La5Sb3 (lanthanum antimonide) (P6_3/mcm) by PET-MAD-S 1.6 (machine-learned potential) -> heat of formation -1.1 eV atom⁻¹; vs observed: formation enthalpy -853.7 kJ/mol (300 K, direct-reaction isoperibol calorimetry)
Mg-Al-In compound Mg10Al3In (Cm) by DFT (PBEsol) (remark: doubtful: it includes the strain energy of another functional's geometry) -> heat of formation 0.0 eV atom⁻¹